Cu3V5Nb2 in Pmm2 / r2SCAN / formation energy 0.00 eV/atom
TiSr2SiO6 in P-1, nonmagnetic calculation / r2SCAN / calculated least direct gap 1.52 eV
Ni3BeO4 in R3m / HSE06 / net magnetic moment 0.00 μB/atom
VInO4 in I4_1/a / r2SCAN / volume 10.9 Å³/atom; vs experiment: VInO4 (Cmcm): volume 13.53 Å³/atom (diffraction)
V2AcLi2O6 in P4/mmm, double counting: following, bands: pbesol, kelvin: 600 / PBEsol+DMFT at 600 K, paramagnetic / paramagnet's gap by DMFT 0.0 eV / mass enhancement by DMFT 2.54 / electronic heat capacity coefficient γ by DMFT, per formula unit 31.7 mJ/(mol K²) / paramagnet's largest lasting local moment along one axis by DMFT 0.99 μB / largest instantaneous local moment along one axis by DMFT 1.77 μB
Sr2PbTeSe2 in I4/mmm, (114) surface / r²SCAN+rVV10 / surface energy 0.57 J/m2
VCo3Ni4 in I4/mmm / r2SCAN / shear modulus 100 GPa / Young's modulus 259 GPa
MnCuAsO4 in Cmcm, start: HSE06 / spin-polarised G₀W₀@HSE06 (with r²SCAN+U's spin-orbit coupling added) / band gap by G0W0 from HSE06 with spin-orbit coupling 2.39 eV / splitting of the conduction edge between the spins by G0W0 from HSE06 with spin-orbit coupling 0.00 eV / margin from the conduction edge up to the lowest empty d level by G0W0 from HSE06 with spin-orbit coupling 2.79 eV
BeNa2O2 in I-42d, (103)-oriented surface / r2SCAN / surface energy 0.21 J/m2
Sr2PtGe in Amm2 / r²SCAN+rVV10 / bulk modulus 48 GPa
ZnRu2Ba2Sb4 in P-4m2 / r2SCAN / volume 26.8 Å³/atom
AlY3N4 in Cmc2_1 / r2SCAN / net magnetic moment 0.00 μB/atom